DFT results

GGA-PBE gives Al2 Mo1 Re1 [P4mm] a net magnetization of 0.00 Bohr magnetons per atom.

r2SCAN+rVV10 gives Al1 Mn1 O6 Sb2 [P-1] a density of 4.89 g/cm³ and an E_coh of 5.06 eV per atom.

HSE gives As1 Hf2 Li1 S3 [P21/m] a computed lowest direct bandgap of 0.73 eV.

HSE gives Ba2 Cl6 Pb1 [P-62m] a computed band gap of 5.03 eV.

r2SCANh gives delafossite AuAlO2 [R-3m] an atomic volume of 11.1 Å³ per atom.

r2SCANh gives Ba3 Co2 O6 [I4/mmm] an electronic band gap (r2SCANh hybrid meta-GGA) of 2.04 eV and a difference between the direct and fundamental band gaps (r2SCANh) of 0.03 eV.

r2SCAN+U predicts that galaxite (manganese aluminate) has an E_f of -3.02 eV per atom. Experiment gives MnAl2O4 (Fd-3m) a formation enthalpy of -2100 kJ/mol, or -3.11 eV/atom (298 K, thermochemical tables).

HSEsol predicts that ordered MgSe0.5S0.5 [R-3m] has an E_f of -1.52 eV per atom.

r²SCAN predicts that Fe6 P2 Si1 [P-62m] has a density of 6.88 g/cm³, a formation energy with respect to competing phases of 56 meV per atom, an E_coh of 4.62 eV per atom and a DOS at the Fermi level of 0.64 per eV per atom.

r²SCAN predicts that Ba3Y2O6 [I4/mmm] has a net magnetization of 0.00 Bohr magnetons per atom.

r2SCAN+rVV10 gives Hf2 Nb1 Te2 Ti1 [P4mm] (remark: the magnetic order is undecided) a highest magnetic moment on any atom of 0.57 Bohr magnetons, a net magnetization of 0.11 T, a spin polarization ratio at the Fermi energy (absolute value) of 23 % and a FM stabilisation energy against the most favourable competing order of 3 meV per magnetic atom.

GGA-PBE predicts that EuTiO3 (europium titanate) [Pm-3m] has a G of 100 GPa and an E of 252 GPa. When it is measured, the Young's modulus is 280 GPa (from the resonant ultrasound elastic moduli of Li et al.).